Computed values

| formula | space group | system | functional | atomic volume [Å^3/atom] | measured |
|---|---|---|---|---|---|
| ordered WSe0.5Te1.5 | P21/m | - | rev-vdW-DF2 | 25.0 | - |
| β-quartz SiO2 | - | under 4 GPa | vdW-DF | 13.6 | SiO2 (P6222) at ambient pressure: volume = 13.23 Å³/atom (diffraction) |
| AsTe | Fm-3m | under uniaxial strain of +2.4% in the [111] direction | DFT (PBE) | 26.1 | - |
| Ta2WMoSi8 | Cmm2 | -1% equibiaxial strain in (100) | MACE-MPA-0 (machine-learned potential) | 13.7 | - |
| Cd2HgS3 | P3m1 | - | MACE-MPA-0 (machine-learned potential) | 26.6 | - |
| TaWC2 | C2/m | - | r2SCAN meta-GGA | 10.8 | - |
| ordered Mg0.25Zn0.75O | P3m1 | -1% equibiaxial strain in (11-20) | rigid-ion Morse (force field) | 11.6 | - |
| Ag2Cu2PF | P4mm | at 15 GPa | DFT-LDA | 12.2 | - |
| cubic K2SiF6 | Fm-3m | under uniaxial strain of -1.5% in the [111] direction | DFT (PBEsol) | 14.6 | unstrained K2SiF6 (Fm-3m): volume = 14.99 Å³/atom (diffraction) |
| AlTaO2Se2 | Cmmm | - | PET-OMat-S (machine-learned potential) | 16.1 | - |
| Ta2Al3C4 | P63/mmc | under uniaxial strain of +2% in the [1-100] direction | DFT (PBEsol) | 11.2 | - |
| hcp Ta | P63/mmc | - | MS2 | 18.1 | Ta (P-421m): volume = 18.44 Å³/atom (295 K, diffraction) |